* HfWC2 (P4/mmm): PBE+SOC electronic density of states near the Fermi level (within about 0.2 eV) 0.358 states/eV per atom, average Fermi velocity 7.488 10⁵ m/s
* BiMn (P6_3/mmc): DFT (PBE) average volume per atom 23.0 Å^3/atom; vs experiment: volume = 24.50 Å³/atom (diffraction)
* C14 Ru2Sc, +0.75% biaxial strain in the (10-10) plane: PET-OMat-S (machine-learned potential) strain-induced change in total energy 1.227 meV/atom, average in-plane normal stress (+ tensile, − compressive) 1.564 GPa
* FeLaO3 (R-3c), spins alternating (0001) planes: DFT (PBEsol) (remark: doubtful) relative energy vs. the run started from ferromagnetic order 73.84 meV per Fe atom
* MnNiP (P-62m), -3.6% biaxial strain in the (0001) plane, other dimensions held: DFT (LDA) ⟨dNN⟩ 2.166 Å, shortest Mn–neighbor distance in the first coordination shell 2.276 Å, longest Mn bond length in the first coordination shell 2.607 Å
* In3GaN4 (P3m1), on the lattice of In3ScN4: hybrid DFT (HSE06) theoretical energy band gap 0.67 eV
* CuPt-ordered In0.5Ga0.5As: DFT (PBE) mass per unit volume 5.200 g/cc, ⟨dNN⟩ 2.539 Å, a-axis length 4.223 Å, c-axis lattice parameter 20.74 Å, avg. NN distance at the As site (4 neighbors) 2.590 Å
* S2V (P-3m1), +2.4% biaxial strain in the (0001) plane: r2SCAN+rVV10 Fermi-level density of states 1.035 states/eV per atom, average Fermi velocity 2.452 10⁵ m/s, strain-induced change in total energy 11.68 meV/atom, average in-plane normal stress (+ tensile, − compressive) 4.368 GPa
* MoN2Ti (R-3m): PET-OMAD-S (machine-learned potential) isotropic shear modulus μ (Hill approximation) 117.7 GPa, Hill-averaged Young's modulus 311.8 GPa, elastic stiffness c11 440.7 GPa, elastic stiffness c12 200.9 GPa, elastic stiffness c13 249.8 GPa, elastic stiffness c33 381.3 GPa
* Cu2GaInPd2 (P-6m2), on the lattice of Ni2Cu2InGa: DFT (PBE) Fermi-level density of states 0.320 states/eV per atom
* CdO3Ti (R3c): B3LYP theoretical energy band gap 4.51 eV; vs experiment: CdO3Ti (Pnma): band gap = 2.8 eV (powder, diffuse reflectance)
* rutile O2Sn (P4_2/mnm), -0.75% uniaxial strain along [001]: DFT (PBE) (remark: without LO-TO splitting) highest phonon wavenumber at q = 0 (without LO–TO splitting) 708 cm⁻¹; vs experiment: unstrained O2Sn (rutile (cassiterite), P42/mnm): highest zone-centre phonon = 773 cm⁻¹ (Raman)
* MgO6PtSr3 (R-3c), +0.8% uniaxial strain along [1-100]: DFT (LDA) (remark: doubtful: the differences between the cells may be largely numerical noise or rounding) directional harmonic mean hole mass ⟨1/mh*⟩⁻¹ 1.716 m0
* As2Ga5In2Sb5 (Cm): DFT (PBEsol) heat of formation -0.12 eV per atom
* CNNbTa (P3m1): DFT (PBEsol) (remark: without LO-TO splitting) highest phonon wavenumber at q = 0 (without LO–TO splitting) 688 cm⁻¹
* ordered Sn0.125Si0.875 (Amm2): DFT (PBE) average volume per atom 22.1 Å^3/atom
* ZrTiO4 (I-4m2), +3% uniaxial strain along [001], other dimensions held: DFT (PBE) directional harmonic mean hole mass ⟨1/mh*⟩⁻¹ 3.551 m0, strain-induced change in total energy 6.868 meV/atom, uniaxial stress (+ tensile, − compressive) 5.932 GPa
* InN4Y3 (R-3m), -1.2% biaxial strain in the (0001) plane: DFT (PBE) theoretical energy band gap 0.87 eV
* CoRu3Si8 (Pm-3m): DFT (PBE) heat of formation -0.27 eV per atom
* Sc4InN5 (I4/mmm): DFT (r2SCAN) average volume per atom 11.6 Å^3/atom
* C3Hf2NZr2 (R-3m), +0.8% biaxial strain in the (10-10) plane: DFT (PBE) a-axis length 3.290 Å, c-axis lattice parameter 32.44 Å, mass per unit volume 9.598 g/cc, ⟨dNN⟩ 2.310 Å, shortest Hf–neighbor distance in the first coordination shell 2.314 Å, longest Hf bond length in the first coordination shell 2.365 Å
* AuZn3SbO6 (R-3c): DFT (PBEsol) mass per unit volume 7.351 g/cc, ⟨dNN⟩ 1.961 Å, a-axis length 8.857 Å, c-axis lattice parameter 12.19 Å, avg. NN distance at the Au site (6 neighbors) 2.513 Å
* wurtzite MgO: GW (G0W0 from PBE) theoretical energy band gap 5.63 eV; vs experiment: MgO (rock-salt, Fm-3m): band gap = 8.0 eV (approximate value)
* GeS, freestanding sheet, -0.5% biaxial strain in its plane: CHGNet 0.3.0 (machine-learned potential) (remark: without LO-TO splitting) highest phonon wavenumber at q = 0 (without LO–TO splitting) 224 cm⁻¹
* HfO4Sn (Cmmm), +2.4% uniaxial strain along [001]: PET-MAD-S 1.6+D3(BJ) (machine-learned potential) lowest optical-branch frequency at the BZ center (negative for an imaginary mode) 119.2 cm⁻¹
* wurtzite AlSb (P6_3mc): DFT (LDA) mass per unit volume 4.291 g/cc, ⟨dNN⟩ 2.651 Å, a-axis length 4.321 Å, c-axis lattice parameter 7.119 Å, avg. NN distance at the Sb site (4 neighbors) 2.654 Å; vs experiment: AlSb (F-43m): density = 4.28 g/cm³
* half-Heusler FeSbTa (F-43m), -1.5% uniaxial strain along [110]: GW (G0W0 from PBE) theoretical minimum direct band gap 0.984 eV
* La2ScIn9 (P-3m1): DFT (r2SCAN) (remark: doubtful: it includes the strain energy of another functional's geometry) heat of formation -0.51 eV per atom
* Zr2Cr2WRe (C2/m): DFT (PBE) average volume per atom 16.7 Å^3/atom
* O2Si (Cc): HSE06@PBE theoretical energy band gap 7.35 eV; vs experiment: O2Si (amorphous, fused silica): band gap = 9.0 eV (298 K)
* NiO7Sr3V (I4mm): DFT (r2SCAN) maximum local spin moment 0.970 Bohr magnetons
* FRb (P6_3/mmc): DFT (PBE) relative energy vs. the Pm-3m polymorph -68.63 meV/atom